compound  symmetry  system  method  remark  theoretical band gap [eV]  experiment
Zn3SiGe2N6  C2/m  -  revTPSS  -  1.28  -
KNbO3  P4mm  +2.4% uniaxial strain along [100]  GGA-PBE  -  1.41  -
ordered PbS0.5Se0.5  #129  (001) plane strained biaxially by +0.75%  WC  doubtful: the result may owe much to the strain of another method's geometry  0.32  unstrained PbS0.5Se0.5 (alloy, Fm-3m): band gap 0.33 eV (300 K)
AgCu7O4  #12  (001) plane strained biaxially by +4.5%, remaining dimensions unchanged  GGA-PBE  -  0.50  -
Ag4AsF  #166  -  r2SCAN meta-GGA  -  0.00  -
ordered In0.25Al0.75N  #8  -3% axial strain in the [010] direction  HSE06@PBE  -  3.34  -
ordered In0.5Ga0.5S  #186  -  r²SCAN+rVV10  -  1.48  -
InGaAl8As10  #8  -  GGA-PBE  -  1.19  -
K2Br3  R-3c  at 6 GPa  GGA-PBEsol  -  0.00  -
Pd2Ni2GeSi3  #6  (001) plane strained biaxially by +1%  DFT-LDA  -  0.00  -
ZrSi3O8  C2/m  -  PBE0  -  5.57  -
ordered Hf0.25Zr0.75Se2  #215  -  DFT-LDA  -  0.36  -
C  #227  -  PBE0@PBE  -  5.88  band gap 5.47 eV (diamond)
zincblende Si0.5Ge0.5  -  at 1 gigapascals  HSE06@PBE  -  1.04  Si0.5Ge0.5 (alloy, amorphous): optical gap 1.43 eV (film, hydrogenated a-Si,Ge:H, about 50 at.% Ge, magnetron sputtered, Tauc plot)
ReWS4  #187  in the unit cell of TaWS4  GGA-PBE  -  0.00  -
CoCuIn2  #123  -  DFT-LDA  not the ground state  0.00  -
Cd2HfTiO6  #146  -  WC  -  2.17  -
YSc2Ga2N5  #166  -  HSE06 hybrid DFT  -  2.06  -
gamma-WO3  -  at 2 gigapascals  HSE06@PBE  -  3.14  WO3 (P21/c) at ambient pressure: band gap 2.7 eV
Na2Al2SSe3  P3m1  -  HSE06 hybrid DFT  -  0.70  -
CsAu  #221  -2.25% axial strain in the [111] direction  HSE06 hybrid DFT  -  0.91  unstrained CsAu (CsCl type, Pm-3m): optical gap 2.6 eV (298 K)
Mg2LiIr3In2  P-4m2  on the lattice of Mg2LiNi3In2  optB88-vdW  -  0.00  -
Sr2HfZrO6  #25  in the unit cell of Sr2HfTiO6  GGA-PBEsol  -  3.66  -
Cd3Se3O10  P21  -  GGA-PBE  -  3.21  band gap 4.39 eV (298 K, UV-vis diffuse reflectance)
Cu2PbSnTe5  #156  -  r2SCAN meta-GGA  -  0.00  -
B2 LiHg  -  +1.5% axial strain in the [110] direction  rVV10  -  0.00  -
ZrTi2N3  #15  -  GGA-PBEsol  -  0.00  -
InP  -  (001) plane strained biaxially by -1%  GW (G₀W₀@PBEsol)  -  1.20  unstrained InP (F-43m): band gap 1.35 eV (300 K)
LaBiSc2O6  #164  -  PBEsol0  -  3.09  -
cubic BaTiO3  Pm-3m  +1.6% biaxial strain in the (001) plane, other dimensions held  revPBE  -  1.59  unstrained BaTiO3 (Pm-3m): band gap 3.41 eV (thermal gap from high-temperature equilibrium conductivity (above 600 C), conductivity minimum vs PO2)
MgCd5S3Te3  #6  (001) plane strained biaxially by +3.6%  r²SCANh  -  1.55  -
ZnAl2SiO6  #164  at 1.5 gigapascals  HSE06@PBE  -  2.64  -